crystal & space group & system & functional & remark & result & observed \\
\hline
Cu$_{3}$PdHf$_{2}$ & P4mm, tetragonal & - & HSE06 & - & calculated band gap 0.0 eV & - \\
Nb$_{2}$TiSi$_{2}$ & P4/mbm, tetragonal & - & r2SCAN & - & basal-plane ρ$_{e}$-ph at room temperature 34.06 μΩ·cm; phonon-limited resistivity along the c axis at room temperature 20.56 μΩ·cm; electron-phonon interaction constant lambda 0.156; mean free path of electrons at room temperature 12.47 nm & - \\
monoclinic Cu$_{2}$SiS$_{3}$ & - & (001) biaxial strain, ε$_{∥}$ = +3%, ε$_{⊥}$ = 0 & PBEsol+D3(BJ) & - & calculated band gap 0.9 eV & unstrained Cu2SiS3 (Cc): band gap 2.56 eV (powder) \\
L12 Pd$_{3}$Fe & Pm$\bar{3}$m, cubic & (110) biaxial strain, ε$_{∥}$ = +4.5%, ε$_{⊥}$ = 0 & PBEsol & without LO-TO splitting & top zone-centre optical mode 204 1/cm & - \\
A15 Fe & Pm-3n & +2.4% biaxial strain in the (001) plane & PBEsol & - & density of states within about 0.2 eV of the Fermi energy 1.259 states/eV per atom; spin polarization near E$_{F}$ 36.47 %; maximum local spin moment 2.207 μ_B; strain-induced change in total energy 17.82 meV per atom; average in-plane stress (tensile positive) 10.24 GPa & unstrained Fe (γ (fcc)): ordered moment 0.7 μB (for Fe, precipitates in fcc copper, 1.5-4.6 K, neutron diffraction) \\
CuAuLa$_{2}$ & P4/mmm, tetragonal & - & HSE06 & - & θ$_{D}$ from elastic constants 187.6 K & - \\
ZnMg$_{3}$S$_{4}$ & Cmmm, orthorhombic & - & PBEsol & - & average volume per atom 17 A^3/atom & - \\
Sn$_{4}$Ni$_{3}$ & C2/m, monoclinic & - & LDA & - & lowest q = 0 optical phonon frequency ν$_{opt}$ (minus sign if imaginary) 99.15 1/cm & - \\
BiAgCuKCl$_{6}$ & R3, rhombohedral & - & PET-OMAD-S (machine-learned potential) & - & average volume per atom 28 A^3/atom & - \\
Mo$_{7}$Ta & Cmmm, orthorhombic & - & PET-OMAD-S (machine-learned potential) & - & Voigt–Reuss–Hill shear modulus 89.32 GPa; E$_{Hill}$ 239.4 GPa; Poisson's ratio (Voigt–Reuss–Hill average) 0.340; v$_{L}$ (polycrystal) 5.697 km/s; S-wave velocity of the polycrystalline material 2.804 km/s; θ$_{D}$ from elastic constants 375.3 K & - \\
MgSnP2 & I-42d & +2.4% uniaxial strain along [110] & DD-RSH-CAM & - & calculated minimum vertical band gap 2.026 eV & - \\
Al$_{3}$Ga$_{3}$P$_{4}$As$_{2}$ & Pmm2, orthorhombic & - & r2SCAN & doubtful & effective mass of electrons 0.35 m0 & - \\